Simulation summary

manganese aluminum in Pm-3m, cubic by MACE-MPA-0 (machine-learned potential) -> average volume per atom 13 Å3/atom
MnFePt<sub>3</sub>Ni<sub>3</sub> in P-4m2, tetragonal by PBEsol -> average volume per atom 13 Å3/atom
LaPt2GeSi in Pmm2, +4.5% biaxial strain in the (100) plane by PET-OMat-S (machine-learned potential) -> average volume per atom 20 Å3/atom
HfTaSi in Pnma, orthorhombic by PBEsol -> average volume per atom 17 Å3/atom
ordered Si<sub>0.5</sub>Ge<sub>0.25</sub>Sn<sub>0.25</sub> in P-4m2, tetragonal, (001) biaxial strain, ε = +2% by revPBE -> average volume per atom 26 Å3/atom
rock-salt InN in Fm-3m by PW91 -> average volume per atom 13 Å3/atom [experiment: InN (P63mc): volume 15.39 Å³/atom (diffraction)]
Mg5Zn2Se7 in Immm by SevenNet-l3i5 (machine-learned potential) -> average volume per atom 21 Å3/atom
MnB<sub>8</sub>C<sub>6</sub> in Imma, orthorhombic by PBE -> average volume per atom 7 Å3/atom